DFT results

crystal; space group; case; lab value; theory; remark; result
PtGe; No. 216; at the lattice parameters of SnGe; -; DFT (PBE); -; "N(E) within ~0.2 eV of EF 0.615 states/eV per atom; Fermi velocity averaged over the Fermi surface 6.347 10⁵ m/s; isotropic shear modulus μ (Hill approximation) 9.23 GPa; isotropic Young's modulus in the Voigt–Reuss–Hill (VRH) scheme 20.83 GPa; single-crystal elastic constant C11 25.66 GPa; single-crystal elastic constant C12 1.17 GPa"
LaAgZnAs2; No. 156; +5.4% [1-100]/[0001] shear strain; -; DFT (PBEsol); -; "mean distance to the closest neighbouring atom 2.661 angstrom; shortest As nearest-neighbour distance 2.579 angstrom; longest As bond length in the first coordination shell 2.679 angstrom"
LiGaHf2O6; No. 123; -; -; SevenNet-0 (machine-learned potential); -; E_form -2.3 eV per atom
Sn2C3Si3; No. 8; ε_[001] = +0.75%, uniaxial; -; DFT (LDA); -; atomic volume 15 Å³/atom
Mg2AsCl; No. 156; (0001) in-plane biaxial strain of +2.4%, no out-of-plane cell relaxation; -; PBE+D3(BJ); -; lowest q = 0 optical phonon frequency ν_opt (minus sign if imaginary) 81.90 cm^-1
Pb2NbZrO6; No. 123; (001)-plane biaxial strain: +1%; -; DFT (PBE); -; computed VBM–CBM gap 0.0 eV
Hg2Cd; No. 139; -; a = 3.966, c = 8.607 Å (MoSi2 type); DFT (PBE); -; "density 10.93 g/cc; cell parameter a 3.137 angstrom; c 15.86 angstrom; avg. NN distance at the Hg site (12 neighbors) 3.355 angstrom"
RbNiCl3; P63/mmc; -1% uniaxial strain along [0001]; -; DFT (PBE); -; net spin moment 0.4 μB/atom
Ge4SSe2Te; Pm; +3.38% shear strain between [100] and [010]; -; DFT (LDA); -; mh* (harmonic average over directions) 0.500 m_0
delafossite CuInO2; -; -; -; DFT (PBE); -; lowest q = 0 optical phonon frequency ν_opt (minus sign if imaginary) 121.8 cm^-1
Ag2TaNbO6; No. 148; -; -; MACE-MPA-0+D3(BJ) (machine-learned potential); -; "isotropic shear modulus μ (Hill approximation) 68.95 GPa; isotropic Young's modulus in the Voigt–Reuss–Hill (VRH) scheme 183.5 GPa; single-crystal elastic constant C11 288.7 GPa; single-crystal elastic constant C12 121.0 GPa; single-crystal elastic constant C13 136.3 GPa; single-crystal elastic constant C33 258.3 GPa"
NiSi; No. 59; (001)-plane biaxial strain: +1.5%; -; PET-OMat-S (machine-learned potential); -; "total energy per atom referenced to zero strain 4.705 meV/atom; average in-plane stress (tensile positive) 4.219 GPa"
InAlS3; No. 194; ε_[11-20] = +1%, uniaxial; -; DFT (PBEsol); doubtful; "ε∞ (isotropic average) 7.670; orientationally averaged refractive index in the long-wavelength limit 2.769"
Ba2ZrTiO6; P4mm; -3% biaxial strain in the (110) plane; -; DFT (PBEsol); without LO-TO splitting; highest phonon wavenumber at q = 0 (without LO–TO splitting) 805 cm^-1
Zr2Ge2TeO; No. 99; -; -; hybrid DFT (HSE06); -; computed VBM–CBM gap 0.0 eV
rutile-type FeF2; -; (001)-plane biaxial strain: +2%; unstrained FeF2 (P42/mnm): volume = 12.17 Å³/atom (diffraction); DFT (PBE); doubtful: it relaxed to a cell whose proportions differ from the given one's by over 8%; atomic volume 13 Å³/atom